DFT results

Within r2SCAN, AgInHfS4 in Imma is found to have an atomic volume of 22.5 Å3/atom.
Within r²SCAN+U, Pa₄NiO₁₀ in P1̄ is found to have an atomic volume of 12.9 Å3/atom.
Within r2SCAN, Nb6IrAu in Pm-3 is found to have an atomic volume of 17.4 Å3/atom.
Ti₃InS₆ in R3̄ was studied in r2SCAN, where its atomic volume equals 23.2 Å3/atom.
Bi₂AuPtBa in P2₁/m was studied in r²SCAN+rVV10, where its atomic volume equals 27.0 Å3/atom.
V₇Ge in I4/mmm was studied in r2SCAN, where its atomic volume equals 13.5 Å3/atom.
Within r²SCAN+rVV10, ordered BaSe₀.₇₅S₀.₂₅ in Cmmm is found to have an atomic volume of 35.2 Å3/atom.
Ba2ZnGa3 in Fmmm was studied in r2SCAN, where its atomic volume equals 28.7 Å3/atom.
Within r2SCAN, CuIr₂Mg₈ in C2/m is found to have an atomic volume of 17.8 Å3/atom.
Within r2SCAN, Sc2RuAu in Fm-3m is found to have an atomic volume of 17.7 Å3/atom.
Ti₁₂Sr₁₆O₃₉ in P1 was studied in r²SCAN+U, where its atomic volume equals 12.9 Å3/atom.
Experiment gives C12H16Cu2N8 (Fdd2) a volume of 10.24 Å³/atom (296 K, diffraction). Within r²SCAN+rVV10, C₁₂H₁₆Cu₂N₈ in Fdd2 is found to have an atomic volume of 9.6 Å3/atom.